DFT results

r2SCAN run on CoFe (Pm-3m) finished: DOS near E_F (about ±0.2 eV) = 0.335 states/eV per atom, ⟨v_F⟩ = 6.157 10⁵ m/s, spin polarization ratio near the Fermi energy = -16.03 %, Hill shear modulus = 117.6 GPa, Young's modulus (Voigt–Reuss–Hill average) = 294.6 GPa, largest local magnetic moment (spin contribution) = 3.087 μB; vs experiment: ordered moment = 3.05 μB (ordered CsCl type, for Fe, approximate)
PBEsol run on Cr2IBr5, atomically thin sheet, in-plane ε_xx = ε_yy = +2% finished: total magnetic moment per atom = 0.8 μB per atom
HSE06 run on Mo3InTe3 (P6_3/m), -1% strain applied along the [11-20] axis finished: computed band-gap energy = 0.0 eV; vs experiment: unstrained Mo3InTe3 (P63/m): band gap = 0 eV (a metal, no gap)
EAM (force field) run on CoCuAl5 (Cm), biaxial ε_∥ = -0.5%, (010) plane finished: volume = 15 Å³ per atom
LDA (VWN) run on alpha-ThSi2 finished: DOS near E_F (about ±0.2 eV) = 0.723 states/eV per atom
SevenNet-l3i5 (machine-learned potential) run on Ag2PtZn (P4/mmm) (remark: doubtful: it relaxed to a cell whose proportions differ from the given one's by over 8%) finished: volume = 17 Å³ per atom
r2SCAN run on RbLaS2 (R-3m) finished: computed band-gap energy = 3.0 eV; vs experiment: RbLaS2 (R-3m): band gap = 3.84 eV (doped, band edge in photoluminescence excitation)
PBEsol run on GaAlN2 (Pmc2_1), uniaxial [010] strain of -3%, laterally clamped (remark: without LO-TO splitting) finished: highest-frequency Γ mode without LO–TO splitting = 742 cm^-1
PBE+U run on Sr2MnFe2O6 (C2/m) finished: lattice parameter a = 9.725 Å, unit-cell parameter b = 5.925 Å, unit cell dimension c = 6.201 Å, lattice parameter β (conventional cell) = 118.9 °
HSE06@PBE run on In2GaP3 (I-4m2), -3% biaxial strain in the (110) plane, other dimensions held finished: computed band-gap energy = 1.9 eV
PBE run on Al5Sb4Bi (I-4m2) finished: CBM effective mass = 0.06 m_e
LDA run on Ag2B3 (P6_3/mmc) (remark: doubtful) finished: DOS near E_F (about ±0.2 eV) = 0.342 states/eV per atom
revPBE run on Ba (Im-3m) finished: DOS near E_F (about ±0.2 eV) = 1.322 states/eV per atom, Hill shear modulus = 5.56 GPa, Young's modulus (Voigt–Reuss–Hill average) = 13.26 GPa, second-order elastic constant C11 = 10.07 GPa, second-order elastic constant C12 = 5.73 GPa, second-order elastic constant C44 = 10.23 GPa; vs experiment: shear modulus = 4.9 GPa (bcc), Young's modulus = 12.4 GPa (bcc), C11 = 12.6 GPa (single crystal), C12 = 8 GPa (single crystal), C44 = 10 GPa (bcc)
AM05 run on Tl2CO3 (C2/m), +4.5% (010) biaxial strain, out-of-plane dimension fixed (remark: doubtful) finished: CBM effective mass = 0.56 m_e
AM05 run on MoPtMn2 (F-43m) finished: total magnetic moment per atom = 1.2 μB per atom
MS2 run on WMo3Ru4 (P-6m2) finished: DOS near E_F (about ±0.2 eV) = 0.875 states/eV per atom
r2SCAN+rVV10 run on HfSnNbSe6 (P3m1) finished: DOS near E_F (about ±0.2 eV) = 0.283 states/eV per atom
MACE-MPA-0+D3(BJ) (machine-learned potential) run on Zn6S3SeTe2 (P3m1), biaxial ε_∥ = +0.8%, (0001) plane finished: volume = 23 Å³ per atom
r2SCAN run on Al3BN4 (Pm), 2 GPa finished: computed band-gap energy = 4.8 eV
r2SCAN run on WMoO6 (Imma), at 4 GPa finished: volume = 14 Å³ per atom
PBE run on NbAlN2 (P3m1) finished: volume = 12 Å³ per atom
PBE run on HfZr3S8 (I-42m), 1 GPa finished: lattice parameter a = 6.223 Å, unit cell dimension c = 12.81 Å, calculated density = 4.745 g/cm³, ⟨d_NN⟩ = 2.514 Å, d_min(S–first shell) = 2.449 Å, largest S–ligand distance in the first coordination shell = 2.732 Å
PBE+D3(BJ) run on In2SeS (Pm), +2.4% (001) biaxial strain, out-of-plane dimension fixed finished: computed band-gap energy = 0.2 eV
GFN1-xTB (tight binding) run on Ga3PAs2 (P3m1) finished: volume = 23 Å³ per atom